PBEsol run on Li2KBN2 (space group I4/mmm, No. 139), +1% isotropic strain within the (110) plane finished: calculated smallest direct gap = 3.909 eV
r2SCAN run on NbNaO3 (space group Pna21, No. 33), +1.5% isotropic strain within the (001) plane finished: calculated smallest direct gap = 3.105 eV; vs observed: unstrained NbNaO3 (Pbcm): smallest direct gap = 4.45 eV (295 K, spectroscopic ellipsometry)
HSE06@PBE run on Hg2Cd4SeS5 (space group P3m1, No. 156) finished: calculated smallest direct gap = 1.129 eV
vdW-DF-cx run on ScB2N3 (space group Fmm2, No. 42), lattice fixed to that of AlB2N3 finished: calculated smallest direct gap = 1.966 eV